orthorhombic LaNi4Cd (Cmmm) by r²SCAN => volume per atom 16 A^3/atom
tetragonal Ba2MgGe2 (P4/mbm) by r²SCAN => volume per atom 31 A^3/atom
tetragonal AlSi5As8 (P-42m) by r²SCAN => volume per atom 22 A^3/atom
orthorhombic CePtGa2 (Cmcm) by r²SCAN => volume per atom 19 A^3/atom
RbLaSe2 (R-3m) by r²SCAN => volume per atom 34 A^3/atom [experiment: volume = 33.60 Å³/atom (153 K, diffraction)]
hexagonal WMo2Fe2P5 (P-6m2) by r²SCAN => volume per atom 14 A^3/atom
C15 LaPt2 (Fd-3m) by r²SCAN => volume per atom 20 A^3/atom [experiment: volume = 19.63 Å³/atom (diffraction)]
monoclinic Rh2GeSb (P21/c) by r²SCAN => volume per atom 17 A^3/atom
RbK3S4 (C2) by r2SCAN+rVV10 => volume per atom 32 A^3/atom
monoclinic Ra2Pt2SiP (P21) by r²SCAN => volume per atom 25 A^3/atom
trigonal MgInZr4N3 (P3m1) by r²SCAN => volume per atom 16 A^3/atom
rhombohedral IrB2 (R-3m) by r2SCAN+rVV10 => volume per atom 9 A^3/atom